Formula  Space group  Case  Method  Remark  Result  experimental value
MnTcO3  R3c, No. 161  transition: Néel  r2SCAN+U+rVV10 fit to orders  -  MFA antiferromagnetic transition temperature T_N by energy-mapping analysis 685 K  -
KLaVO4  P4/nmm, No. 129  -  constrained RPA (on PBEsol's bands without spin)  -  Hubbard parameter U of the frontier d bands in the constrained random-phase approximation 3.6 eV; J_H (cRPA, frontier d bands) 0.37 eV; cRPA U/W ratio of the frontier d bands 1.76; energy cost of moving an electron between two ions divided by the hopping broadening of its orbitals 2.10  -
YCoC  P4_2/mmc, No. 131  -  PBE  -  mean atomic volume 15.2 Å3/atom  -
HgCdAsI  Pmma, No. 51  -  r2SCAN+rVV10  -  calculated E_gap 1.47 eV  -
FeCuBe4  F-43m  -  r2SCAN  -  crystal density 4.82 g cm⁻³; formation energy with respect to competing phases 125 meV atom⁻¹; cohesive energy (E_coh) 4.03 eV per atom; N(E_F) 0.35 per eV per atom  -
CdInS2Cl  P3m1, No. 156  -  vdW-DF-cx  -  calculated difference between the minimum direct gap and the fundamental band gap of the freestanding monolayer 0.25 eV; monolayer ionization potential 6.91 eV; vacuum potential step across an isolated monolayer 0.13 eV; calculated band gap increase from bulk to freestanding monolayer 0.15 eV; net magnetic moment per unit area of a freestanding monolayer 0 μB per nm²  -
B1 potassium fluoride  -  -  r2SCAN+rVV10  -  net magnetization 0.00 μ_B/atom  -
nickel oxyhydroxide  P2_1/c, No. 14  -  r2SCAN+U  -  mean atomic volume 7.4 Å3/atom  -
TiIBr2  Cmcm  -  r2SCAN+U+rVV10  the magnetic order is undecided  site magnetic moment (max.) 0.93 μ_B; magnetic polarization J 0.09 T; ferromagnetic stabilization energy relative to the lowest competing magnetic order 0.0 meV per magnetic atom  -
Na5Li(O2)3  P-6m2, No. 187  -  HSE06  -  calculated minimum direct band gap 3.75 eV  -
Y2CuCoO6  P2_1/m, No. 11  -  r2SCAN+U  -  crystal density 6.22 g cm⁻³; formation energy with respect to competing phases 13 meV atom⁻¹  -
rock-salt calcium selenide  -  -  HSEsol  -  calculated E_gap 2.85 eV  band gap = 3.85 eV (NaCl type, single crystal, 2 K, indirect, X conduction band to Gamma valence band)
(C4H6N2Br)Br  P2_1/m, No. 11  -  r2SCAN+D4  -  crystal density 1.99 g cm⁻³; formation energy with respect to competing phases 265 meV atom⁻¹  -
NaSmO2  Fd-3m, No. 227  -  HSE06  4f levels left out  calculated minimum direct band gap 5.33 eV  -
Bi2OSe2  P21/c  -  r2SCAN+rVV10  -  calculated E_gap 1.34 eV  -
Cs3CdBr5  I4/mcm  -  r2SCAN  -  mean atomic volume 41.1 Å3/atom  volume = 40.29 Å³/atom (diffraction)